In3Sn2Te6 (space group R-3m, #166) by r²SCAN+rVV10 → volume 31.2 Å³ per atom
BaSr3N2Br2 (space group R-3m, #166) by r2SCAN → volume 25.9 Å³ per atom
LuHf2Ta4N8 (space group P2/m) by r2SCAN → volume 11.8 Å³ per atom
MgAs2O5 (space group P21/c, #14) by r2SCAN → volume 14.3 Å³ per atom
In8Ga3AlAs12 (space group I-4, #82) by HSE06 → volume 26.5 Å³ per atom
FeRu2Al3 (space group Cmmm, #65) by r2SCAN → volume 13.2 Å³ per atom
NiRh3Al5O (space group P-4m2, #115) by PBEsol → volume 12.8 Å³ per atom
MgCoO2 (space group P4/m, #83) by r²SCAN+U → volume 9.5 Å³ per atom
Cu2Si3O7 (space group Cmc21) by r²SCAN+U+rVV10 → volume 13.9 Å³ per atom
Ti3Os5Ge2 (space group I4/m) by r2SCAN → volume 14.2 Å³ per atom
Eu4MgC3P2 (space group Pnma) by r2SCAN → volume 19.6 Å³ per atom
Sr2Nb2O7 (space group Fd-3m) by PBEsol → volume 13.6 Å³ per atom [observed: Sr2Nb2O7 (Cmc21): volume 13.58 Å³/atom (diffraction)]
TcGaAl (space group P3212, #153) by r²SCAN+rVV10 → volume 14.2 Å³ per atom
Th2SiC (space group P63/mmc, #194) by r2SCAN → volume 23.3 Å³ per atom
Ta4CN3 (space group Fmm2, #42) by r2SCAN → volume 10.9 Å³ per atom
cubic perovskite AgMgF3 (space group Pm-3m) by r2SCAN → volume 12.0 Å³ per atom
TlBi2In3S9 (space group P21/m, #11) by r2SCAN → volume 24.6 Å³ per atom
Co2GaGe (space group P21, #4) by r2SCAN → volume 12.1 Å³ per atom
ZnMnAs2O7 (space group P21/c, #14) by r²SCAN+U → volume 12.2 Å³ per atom
Cs2S2 (space group Immm) by r²SCAN+rVV10 → volume 41.5 Å³ per atom [observed: volume 43.97 Å³/atom (diffraction)]
ScPd5Ga2 (space group I4/mmm) by r2SCAN → volume 15.1 Å³ per atom
La3Cu5 (space group Pnma, #62) by r2SCAN → volume 21.1 Å³ per atom
Hf3WC4 (space group Cmmm) by r2SCAN → volume 11.8 Å³ per atom
lanthanum cobaltite (LaCoO3) (space group I4/mcm, #140) by r²SCAN+U → volume 11.0 Å³ per atom [observed: LaCoO3 (Pm-3m): volume 11.15 Å³/atom (diffraction)]